Calculations on szomolnokite (FeSO4·H2O) with RPBE, Reuss's bound, as under hydrostatic pressure yield a bulk modulus K of 36 GPa. Measurements on it find a bulk modulus of 45 GPa (high-pressure diffraction).
With PET-OMAD, Reuss's bound at 300 K, on a structure that the potential relaxed and DFT didn't, we obtain for Re2P [Pnma] a bulk modulus K of 281 GPa. When Re2P (Pnma) is measured, the bulk modulus is 304 GPa (powder).
Calculations on 1T-TiSe2 [P-3m1] with rev-vdW-DF2 yield a bulk modulus K of 39 GPa.
Calculations on rock-salt TiN [Fm-3m] with PBE+D3 yield a bulk modulus K of 298 GPa. When it is measured, the bulk modulus is 318 GPa (rock-salt).